When CdTiAl2 (space group P4/mmm) is calculated with r²SCAN, the elastic tensor component C33 is 191.3 GPa, the elastic tensor component C44 is 68.72 GPa, the Poisson's ratio from the Hill-averaged bulk and shear moduli is 0.227, the speed of sound (longitudinal, polycrystalline) is 6.151 km/s, the speed of sound (shear waves, polycrystal) is 3.657 km/s and the Debye temperature Θ_D from the average sound velocity is 471.0 K.
When AlB2-type niobium diboride is calculated with GGA-PBEsol, the elastic tensor component C33 is 462.8 GPa, the elastic tensor component C44 is 234.3 GPa, the Poisson's ratio from the Hill-averaged bulk and shear moduli is 0.211, the speed of sound (longitudinal, polycrystalline) is 9.213 km/s, the speed of sound (shear waves, polycrystal) is 5.578 km/s and the Debye temperature Θ_D from the average sound velocity is 879.2 K. When it is measured, the Debye temperature is 846 K (polycrystal, calorimetric, low-temperature specific heat).
When AcHFI (space group R3m) is calculated with rVV10, the elastic tensor component C33 is 86.22 GPa, the elastic tensor component C44 is 7.04 GPa, the max. Γ phonon freq. (computed cell) is 1089 cm-1 and the Poisson's ratio from the Hill-averaged bulk and shear moduli is 0.304.
We ran HSEsol on Mo2C (space group P-3m1) and found that its elastic tensor component C33 is 556.6 GPa, its elastic tensor component C44 is 164.5 GPa, its Poisson's ratio from the Hill-averaged bulk and shear moduli is 0.263, its speed of sound (longitudinal, polycrystalline) is 7.717 km/s, its speed of sound (shear waves, polycrystal) is 4.374 km/s and its Debye temperature Θ_D from the average sound velocity is 631.5 K. Measurements on Mo2C (Pbcn) find a Poisson's ratio of 0.264 (ultrasonic pulse-echo), a longitudinal speed of sound of 6.906 km/s (polycrystal, ultrasonic pulse-echo) and a transverse speed of sound of 3.905 km/s (polycrystal, ultrasonic pulse-echo). Measurements on Mo2C (α, orthorhombic, Pbcn) find a Debye temperature of 473 K (calorimetric, counted per Mo atom only; nominal composition Mo0.65C0.35).
When Mo2RhCo (space group No. 139) is calculated with GGA-PBEsol, the elastic tensor component C33 is 466.3 GPa, the elastic tensor component C44 is 182.0 GPa, the Poisson's ratio from the Hill-averaged bulk and shear moduli is 0.292, the speed of sound (longitudinal, polycrystalline) is 6.578 km/s, the speed of sound (shear waves, polycrystal) is 3.563 km/s and the Debye temperature Θ_D from the average sound velocity is 498.1 K.
We ran HSE06 on TaZrInGa (space group No. 99) and found that its elastic tensor component C33 is 207.0 GPa, its elastic tensor component C44 is 88.76 GPa, its max. Γ phonon freq. (computed cell) is 233.5 cm-1, its Poisson's ratio from the Hill-averaged bulk and shear moduli is 0.305, its speed of sound (longitudinal, polycrystalline) is 4.538 km/s and its speed of sound (shear waves, polycrystal) is 2.405 km/s.
When CoIn2 (space group No. 140) is calculated with r²SCAN (remark: doubtful), the elastic tensor component C33 is 234.1 GPa, the elastic tensor component C44 is 40.48 GPa, the max. Γ phonon freq. (computed cell) is 236.6 cm-1, the Poisson's ratio from the Hill-averaged bulk and shear moduli is 0.276, the speed of sound (longitudinal, polycrystalline) is 4.554 km/s and the speed of sound (shear waves, polycrystal) is 2.533 km/s.
When AlB2-type lutetium diboride (space group No. 191) is calculated with r²SCAN, the elastic tensor component C33 is 368.2 GPa, the elastic tensor component C44 is 184.6 GPa, the Poisson's ratio from the Hill-averaged bulk and shear moduli is 0.123, the speed of sound (longitudinal, polycrystalline) is 6.610 km/s, the speed of sound (shear waves, polycrystal) is 4.333 km/s and the Debye temperature Θ_D from the average sound velocity is 633.3 K.
We ran vdW-DF-C09 on KBaSb (space group No. 194) and found that its elastic tensor component C33 is 56.18 GPa, its elastic tensor component C44 is 17.04 GPa, its Poisson's ratio from the Hill-averaged bulk and shear moduli is 0.258, its speed of sound (longitudinal, polycrystalline) is 3.300 km/s, its speed of sound (shear waves, polycrystal) is 1.886 km/s and its Debye temperature Θ_D from the average sound velocity is 186.7 K.
We ran GGA-PBEsol on BaPtInGe2 (space group No. 107) and found that its elastic tensor component C33 is 127.8 GPa, its elastic tensor component C44 is 36.15 GPa, its max. Γ phonon freq. (computed cell) is 200.4 cm-1, its Poisson's ratio from the Hill-averaged bulk and shear moduli is 0.294, its speed of sound (longitudinal, polycrystalline) is 3.871 km/s and its speed of sound (shear waves, polycrystal) is 2.091 km/s.
We ran optB88-vdW on 1T-palladium diselenide and found that its elastic tensor component C33 is 53.54 GPa, its elastic tensor component C44 is 13.18 GPa and its Poisson's ratio from the Hill-averaged bulk and shear moduli is 0.325.
When AlB2-type ZrB2 (space group P6/mmm) is calculated with HSE06, the elastic tensor component C33 is 468.9 GPa, the elastic tensor component C44 is 271.2 GPa, the Poisson's ratio from the Hill-averaged bulk and shear moduli is 0.126, the speed of sound (longitudinal, polycrystalline) is 9.780 km/s, the speed of sound (shear waves, polycrystal) is 6.400 km/s and the Debye temperature Θ_D from the average sound velocity is 964.2 K. Measurements on it find a C33 of 436 GPa (single crystal, 300 K, rectangular parallelepiped resonance), a C44 of 247.5 GPa (single crystal, 300 K), a Poisson's ratio of 0.14 (298 K) and a Debye temperature of 585 K.
When BaFeCoP2 (space group I-4m2) is calculated with GGA-PBEsol, the elastic tensor component C33 is 137.8 GPa, the elastic tensor component C44 is 60.24 GPa, the Poisson's ratio from the Hill-averaged bulk and shear moduli is 0.228, the speed of sound (longitudinal, polycrystalline) is 5.620 km/s, the speed of sound (shear waves, polycrystal) is 3.337 km/s and the Debye temperature Θ_D from the average sound velocity is 427.3 K.
When Ba4GeP (space group No. 123) is calculated with HSE06, the elastic tensor component C33 is 59.27 GPa, the elastic tensor component C44 is 8.03 GPa, the Poisson's ratio from the Hill-averaged bulk and shear moduli is 0.296, the speed of sound (longitudinal, polycrystalline) is 3.135 km/s, the speed of sound (shear waves, polycrystal) is 1.688 km/s and the Debye temperature Θ_D from the average sound velocity is 163.5 K.
We ran r²SCAN on ZrAuGa (space group No. 194) and found that its elastic tensor component C33 is 141.5 GPa, its elastic tensor component C44 is 53.27 GPa, its Poisson's ratio from the Hill-averaged bulk and shear moduli is 0.312, its speed of sound (longitudinal, polycrystalline) is 4.421 km/s, its speed of sound (shear waves, polycrystal) is 2.308 km/s and its Debye temperature Θ_D from the average sound velocity is 292.5 K.
When KNaCu2Te2 (space group No. 164) is calculated with GGA-PBEsol, the elastic tensor component C33 is 31.81 GPa, the elastic tensor component C44 is 13.05 GPa, the Poisson's ratio from the Hill-averaged bulk and shear moduli is 0.255, the speed of sound (longitudinal, polycrystalline) is 3.576 km/s, the speed of sound (shear waves, polycrystal) is 2.052 km/s and the Debye temperature Θ_D from the average sound velocity is 230.4 K.